Simulation summary

formula	space group	system	functional	remark	computed E_g (direct) [eV]	experimental value
alpha-lithium iron(II) phosphate	-	DFT+U geometry obtained with the r2SCAN functional	r2SCAN0	-	5.39	-
rock-salt YN	Fm-3m	on the r2SCAN structure	HISS	-	2.14	smallest direct gap = 1.45 eV (powder, optical absorption edge)
cubic dysprosium nickel antimonide DyNiSb	F4̄3m, #216	single point on the r2SCAN geometry	CAM-B3LYP	4f levels left out	3.59	-
triclinic LiSrAl₃N₄ (strontium lithium aluminum nitride)	P1̄, #2	-	optB86b-vdW	-	3.18	-
Th3P4-type trizirconium tetranitride	-	-	LAK	-	1.24	band gap = 1.6 eV (cubic Th3P4 type, direct; spectroscopy combined with theory, soft X-ray spectroscopy)
γ-tritin tetranitride	-	single point on the r2SCAN geometry	PBE0	-	2.29	band gap = 1.55 eV (γ, spinel)
olivine Tm₂ZnS₄	-	-	GGA-PBEsol	4f levels left out	2.19	band gap = 3.6 eV (olivine type)
Tl3PS4	Pnma	on the r2SCAN+rVV10 structure	r2SCANh	-	2.74	band gap = 2.2 eV (from P K emission and absorption edges, error 0.3 eV, X-ray emission and absorption)
perovskite YTiO3	Pnma	-	r2SCAN0	-	3.42	band gap = 1.0 eV (orthorhombic perovskite, Mott gap)
rock-salt AgCl	Fm-3m	on the r2SCAN structure	mTASK	-	5.00	smallest direct gap = 5.15 eV (single crystal, direct transition at zone centre)
rhombohedral InF₃ (indium trifluoride)	R3̄c, #167	-	r²SCAN	-	5.15	band gap = 8.2 eV
cubic cadmium difluoride	-	-	r2SCAN-L	-	3.87	smallest direct gap = 8.4 eV